Simulation summary

We ran r2SCAN+U on La2 Mn1 O6 Tc1 (P2$_1$/c) and found that its ΔH$_f$ is -2.9 eV atom⁻¹.

When Co3 Mn2 Ni1 Si2 (R3m) is calculated with r²SCAN, the site magnetic moment (max.) is 3.36 μ_B, the magnetization is 1.44 T, the unsigned degree of spin polarisation at E$_F$ is 100 % and the magnetic energy difference ΔE = E$_{other}$ − E$_{FM}$ (lowest-energy other order) is 67 meV per magnetic atom.

We ran GGA-PBE on ThGeO4 (I41/a) and found that its cell volume per atom is 13 Å³ per atom. When ThGeO4 (I41/amd) is measured, the volume is 14.24 Å³/atom (diffraction).

When chalcopyrite lithium indium ditelluride is calculated with r²SCAN, the density is 4.69 g cm⁻³, the formation energy with respect to competing phases is -55 meV/atom and the cohesion energy is 2.91 eV atom⁻¹. Experimentally, LiInTe2 (I-42d) has a density of 4.87 g/cm³ (tetragonal).

When Cu1 Mg1 Sr1 (Pnma) is calculated with GGA-PBE, the cell volume per atom is 26 Å³ per atom.

We ran r2SCAN+rVV10 on Cl5 Rb1 Sn2 (I4/mcm) and found that its DOS effective mass m$_d$* for holes is 4.63 m0, its energy separation to the next band at the valence band maximum is 0.26 eV and its closest approach in energy of the top valence band to the next lower band around the VBM is 0.05 eV.

When Al1 Ir1 Nb2 V2 (Cmcm) is calculated with r²SCAN, the magnetic moment per atom is 0.0 μ_B/atom.

When Ag1 As2 Ba2 Li1 (P$\bar{6}$m2) is calculated with a fit to the RPA's screening (on r2SCAN's bands), the reciprocal screening length is 1.19 Å⁻¹.

When F4 Lu1 Rb1 (R$\bar{3}$m) is calculated with GGA-PBEsol, the computed direct band gap is 6.37 eV.

When hafnium nitride iodide (Pmmn) is calculated with r2SCAN+D3, the magnetic moment per atom is 0.0 μ_B/atom.

When Br2 N2 V1 (Immm) is calculated with r2SCAN+rVV10, the magnetic moment per atom is 0.0 μ_B/atom.

We ran r2SCAN+rVV10 on Sn6 Th1 V6 (P6/mmm) and found that its density is 8.56 g cm⁻³, its formation energy with respect to competing phases is 28 meV/atom, its cohesion energy is 4.62 eV atom⁻¹ and its D(E$_F$) is 0.47 per eV per atom.

When W3Te2S4 (Cm) is calculated with r2SCAN+D4, the computed ΔE (lowest direct gap − fundamental gap, free-standing 1L) is 0.09 eV, the monolayer ionization potential is 5.38 eV, the ΔE$_{vac}$ across an isolated layer is 1.19 eV, the computed E$_g$(monolayer) − E$_g$(bulk) is 0.70 eV and the net magnetic moment per unit area of a freestanding monolayer is 0 μB per nm².

We ran r²SCAN on Au1 O6 Pb2 Re1 (P$\bar{1}$) (species: O2, start: crystal) (remark: the crystal is unstable) and found that its reaction energy for O$_2$ evolution is 0.42 eV per molecule.

We ran GGA-PBE on CsRbAu2 (P4/mmm) and found that its cell volume per atom is 39 Å³ per atom.

When caesium tin iodide (Cmcm) is calculated with r2SCAN+rVV10, the first-step mass loss due to I release is 40.1 %.